Q: What does PET-OMAD-S (machine-learned potential) give for monoclinic Ti-Pd-Au compound TiPd₂Au₄ [C2/m, #12]?
A: The V/N is 16 Å³/atom.

Task: estimate the HSE06+D3 result for monoclinic HfZrTiS₃Se₃ [Cm, #8].
Answer: V/N 23 Å³/atom

Task: estimate the PET-OMAD-S (machine-learned potential) result for cubic Cu-Sn compound CuSn₂ [Fm3̄m, #225].
Answer: V/N 22 Å³/atom

Task: estimate the PBEsol result for Al5P3Sb2 [Imm2].
Answer: V/N 24 Å³/atom

Task: estimate the PBEsol result for orthorhombic francium antimonide (Fr₂Sb₃) [Fmmm, #69].
Answer: V/N 49 Å³/atom

Task: estimate the PBEsol result for Pt4MgGa5 [Cm].
Answer: V/N 16 Å³/atom

Q: What does r2SCAN give for monoclinic V-Mn-Pd compound V₂MnPd₆ [C2/m, #12]?
A: The V/N is 15 Å³/atom.

Q: What does PET-OMat-S (machine-learned potential) give for rhombohedral cobalt platinum selenide (CoPt₃Se₆) [R3̄, #148]?
A: The V/N is 21 Å³/atom.

As measured, Sr2RuH6 (Fm-3m) has a volume of 12.19 Å³/atom (diffraction).
Q: What does PBEsol give for cubic strontium ruthenium hydride (Sr₂RuH₆) [Fm3̄m, #225]?
A: The V/N is 12 Å³/atom.

Task: estimate the PBEsol result for monoclinic Eu-Pt-Cu-Al compound Eu₂PtCuAl₄ [Pm, #6].
Answer: V/N 20 Å³/atom

Q: What does PBEsol give for cubic Cr-Ir compound CrIr₃ [Pm3̄m, #221]?
A: The V/N is 13 Å³/atom.

Measurements on VPO5 (Pnma) find a volume of 11.87 Å³/atom (diffraction).
Q: What does PBEsol give for tetragonal VPO₅ [P4/nmm, #129]?
A: The V/N is 12 Å³/atom.

When ScPtSn (P-62c) is measured, the volume is 19.13 Å³/atom (diffraction).
Task: estimate the r2SCAN result for ScPtSn [P63mc].
Answer: V/N 20 Å³/atom

Task: estimate the PET-OMAD-S (machine-learned potential) result for rhombohedral SnGe₄S₄Te [R3m, #160].
Answer: V/N 22 Å³/atom

Q: What does PBEsol give for tetragonal Au-Cu compound Au₄Cu [I4/m, #87]?
A: The V/N is 16 Å³/atom.

Task: estimate the PBEsol result for K2SrCdBi2 [P-4m2].
Answer: V/N 37 Å³/atom

Task: estimate the PBEsol result for cubic nickel copper selenide (Ni₄CuSe₈) [F4̄3m, #216].
Answer: V/N 19 Å³/atom

In the lab, UN (Fm-3m) shows a volume of 14.62 Å³/atom (diffraction).
Q: What does HISS give for UN [Fm-3m] (remark: doubtful)?
A: The V/N is 16 Å³/atom.

Q: What does HSE06+D3 give for B2S2O9 [C2]?
A: The V/N is 11 Å³/atom.

Q: What does EAM (force field) give for trigonal Ta-W-Mo compound Ta₂W₃Mo₄ [P3̄m1, #164]?
A: The V/N is 16 Å³/atom.

In the lab, NiTe (P63/mmc) shows a volume of 18.45 Å³/atom (diffraction).
Task: estimate the PBEsol result for rhombohedral nickel telluride (NiTe) [R3m, #160].
Answer: V/N 18 Å³/atom

Q: What does PBEsol give for rhombohedral iridium sulfide (Ir₃S₂) [R32, #155]?
A: The V/N is 16 Å³/atom.

Task: estimate the SevenNet-0 (machine-learned potential) result for Fe3Pt4Ni2 [C2/m].
Answer: V/N 13 Å³/atom

Q: What does SCAN give for MnCdAl4O8 [F-43m]?
A: The V/N is 10 Å³/atom.

Q: What does r2SCAN give for rhombohedral Au₃TaSeS₃ [R3m, #160]?
A: The V/N is 27 Å³/atom.

Task: estimate the r2SCAN result for orthorhombic Ti-W-Co-Al compound TiWCo₆Al₄ [Pmmm, #47].
Answer: V/N 12 Å³/atom

Q: What does PBEsol give for trigonal Pt-Ag-Bi compound PtAgBi₂ [P3̄m1, #164]?
A: The V/N is 24 Å³/atom.

Q: What does r2SCAN give for monoclinic Y₆SbTe₃S₂ [C2/m, #12]?
A: The V/N is 27 Å³/atom.

In experiments on TiCo3 (Pm-3m), the volume is 11.38 Å³/atom (diffraction).
Q: What does MEAM (force field) give for TiCo3 [R-3m]?
A: The V/N is 12 Å³/atom.

Task: estimate the HSE06 result for orthorhombic Mg-Zr-Ta compound Mg₅Zr₂Ta₂ [Immm, #71].
Answer: V/N 21 Å³/atom

Task: estimate the PET-OMat-S (machine-learned potential) result for NiSeO3 [Pnma] (remark: not the ground state).
Answer: V/N 11 Å³/atom

Task: estimate the r2SCAN+D3(BJ)-ATM result for monoclinic TiPtS₃Se [Cm, #8].
Answer: V/N 20 Å³/atom